r2SCAN+D4 predicts that a (0001)-oriented SbSe surface (R$\bar{3}$m) has a WF of 5.56 eV.

r2SCAN gives Pd$_3$AuZn$_3$In (R3m) a B$_0$ of 146 GPa.

HSE06 gives Ca$_{12}$Ga$_8$Al$_3$Si$_{12}$AsN$_{36}$ (P1) a calculated electronic band gap of 3.56 eV.

G0W0 with spin-orbit coupling gives Pb2YTaO6 (C2/c) a calculated electronic band gap of 3.74 eV.

DD-r2SCANH with spin-orbit coupling predicts that Zn$_{15}$PdSn$_8$O$_{32}$ (C2/m) has a calculated electronic band gap of 2.51 eV.

r2SCAN gives Ge$_2$As$_2$O$_7$ (P$\bar{1}$) an E$_f$ of -1.49 eV/atom.

r2SCAN predicts that TiWCo$_6$ (Fm$\bar{3}$m) has an E$_f$ of -0.01 eV/atom.

r2SCAN+rVV10 gives the (001) surface of Ba4InO (Cmcm) (remark: perhaps lowered by a distortion) a surface energy per unit area of 0.48 J/m².

RPBE predicts that a (001)-oriented Pd$_4$BeI surface (I4/mmm) has a RPBE adsorption energy of H of 0.00 eV.

SCAN gives CaWO4 (I41/a) a magnetic moment of 0.00 Bohr magnetons per atom.

r2SCAN+rVV10 predicts that Li8ThTe6 (R-3) has an area-weighted mean surface energy from the Wulff construction of 0.41 J/m², a Wulff area fraction of the main facet family of 49 %, a Wulff shape flatness of 1.15, an elongation ratio of the Wulff shape of 1, a particle sphericity from the Wulff construction of 0.91 and a formation energy of a 5 nm nanoparticle of -1.128 eV/atom.

r2SCAN predicts that the (112) surface of SrZn4 (I4/mmm) has a WF of 3.30 eV.

r2SCAN+rVV10 gives Hg$_3$Zn$_5$Sn$_8$P$_{16}$ (C2) a magnetic moment of 0.00 Bohr magnetons per atom.

r2SCAN predicts that HfCo$_3$B$_2$ (P6/mmm) has a calculated density of 10.40 g/cm3, an energy above the lowest-energy combination of other phases of 47 meV/atom, an E$_{coh}$ per atom of 5.98 eV/atom and a total density of states (TDOS) at E$_F$ of 0.33 per eV per atom.

r2SCAN gives Y$_7$PuB$_{16}$ (P6/mmm) a mean atomic volume of 12.2 Å^3/atom.

r2SCAN+rVV10 predicts that the (100) surface of Zn2GeTe4 (I-42m) has a surface energy per unit area of 0.45 J/m².

r2SCAN gives Zr$_5$Ti$_4$N$_{10}$ (P$\bar{1}$) an E$_f$ of -1.83 eV/atom.

r2SCAN+rVV10 predicts that a neutral vacant tellurium site (VTe) in Tm$_2$SbTe$_3$ (P$\bar{4}$m2) (remark: 4f moments left out) has a change in net magnetic moment per vacancy of 0.00 μB.

r2SCAN+U gives La$_3$AcTi$_4$O$_{14}$ (R$\bar{3}$m) a calculated density of 6.10 g/cm3 and an energy above the lowest-energy combination of other phases of 74 meV/atom.

r2SCAN gives Rh$_4$CdZnTe$_2$ (I4/mmm) a B$_0$ of 41 GPa.

r2SCAN gives TlRh$_3$O$_6$ (Cmcm) a shear elastic modulus of 25 GPa and an elastic modulus (E) of 65 GPa.

r2SCAN predicts that a (001)-oriented LaRhGe surface (P4/nmm) has a WF of 2.22 eV.

r2SCAN with spin-orbit coupling predicts that Hg3Zn2Be5Te10 (C222) has a r²SCAN spin-splitting energy ΔE at the CBM of 0.000 meV, a r²SCAN linear spin-splitting constant α$_{CBM}$ of 0.23 eV Å, a relative weight of the Rashba component in the r2SCAN conduction-band-edge spin texture of 0.00 %, a r²SCAN single-axis weight of the spin polarisation at the bottom of the conduction band of 78 %, an overall uniaxial spin fraction at the conduction band minimum in r²SCAN of 78 % and a r2SCAN VBM valley splitting of 0.000 meV.

r2SCAN predicts that monazite-type SrSeO$_4$ has an E$_f$ of -1.86 eV/atom. Experiment gives it a formation enthalpy of -1142.6 kJ/mol (298 K).

r2SCAN gives a neutral vacant indium site (VIn) in ScRh$_5$In$_4$ (C2/m) (In-rich) an E$_{form}$ of 1.91 eV.

DD-r2SCANH with spin-orbit coupling predicts that TlIn$_2$(BO$_3$)$_3$ (C2/c) has a DD-r2SCANH minimum direct gap minus fundamental gap of 0.28 eV.

HSE06 gives SrBi$_2$B$_4$O$_{10}$ (P$\bar{1}$) a calculated electronic band gap of 4.97 eV.

HSE06 predicts that BaLa$_2$ZnO$_5$ (I4/mcm) has a calculated min. direct gap of 4.93 eV and a calculated band gap including spin-orbit coupling of 4.61 eV. Measurements on BaLa2ZnO5 (I4/mcm) find an optical gap of 4.7 eV (roughly, from a Tauc plot for an indirect gap, at an unstated temperature, by diffuse reflectance, on a powder).

PBEsol predicts that Co10Ni2BP11 (Pm) has an E$_f$ of -0.64 eV/atom.

r2SCAN predicts that AgInSi$_2$As$_4$ (I$\bar{4}$) has a r2SCAN electronic dielectric constant of 13.74.

r2SCAN+rVV10 predicts that ZnSbO3F (Cm) has a magnetic moment of 0.00 Bohr magnetons per atom.

HSE06 predicts that BaAgHgAlS4 (I-4) has a calculated min. direct gap of 1.98 eV, a calculated band gap including spin-orbit coupling of 1.24 eV, a calculated density of 5.17 g/cm3 and an energy above the lowest-energy combination of other phases of 22 meV/atom.